- Sc4PbTe3 [Pm-3m]: r2SCAN meta-GGA mean atomic volume 25.8 Å³ per atom
- cubic TaNbWMo [F-43m, no. 216], +0.75% uniaxial deformation along [001]: HSE06 hybrid DFT mean atomic volume 16.6 Å³ per atom
- monoclinic Ba8Te3SeH8 [C2/m, no. 12]: PET-OMat-S (machine-learned potential) mean atomic volume 26.8 Å³ per atom
- tetragonal Sr2CrTaO6 [P4/mbm, no. 127], NSP calculation: r2SCAN meta-GGA mean atomic volume 12.1 Å³ per atom
- monoclinic SnGe2Si3N8 [Pm, no. 6]: MACE-MPA-0 (machine-learned potential) mean atomic volume 12.2 Å³ per atom
- VMoNi4 [Pmmn]: PET-OMat-S (machine-learned potential) mean atomic volume 11.8 Å³ per atom
- orthorhombic Ag2HgSiS2Se2 [Fmm2, no. 42]: r2SCAN meta-GGA mean atomic volume 24.1 Å³ per atom
- ZrCo2Sb2 [P-3m1], at 1.5 GPa: GGA-PBEsol mean atomic volume 17.6 Å³ per atom
- orthorhombic PbH3Br [Cmc21, no. 36], pressurized to 5 GPa: r2SCAN+D3(BJ) mean atomic volume 15.4 Å³ per atom
- tetragonal Ga2S3 [I41md, no. 109], -1% uniaxial deformation along [001]: r2SCAN meta-GGA mean atomic volume 24.2 Å³ per atom [expt.: unstrained Ga2S3 (Cc): volume = 21.34 Å³/atom (294 K, diffraction)]
- monoclinic YSc2InN4 [Cm, no. 8]: GGA-PBEsol mean atomic volume 12.3 Å³ per atom
- Ti2TaV3C4 [P-3m1], at 4 GPa: MACE-MPA-0 (machine-learned potential) mean atomic volume 11.5 Å³ per atom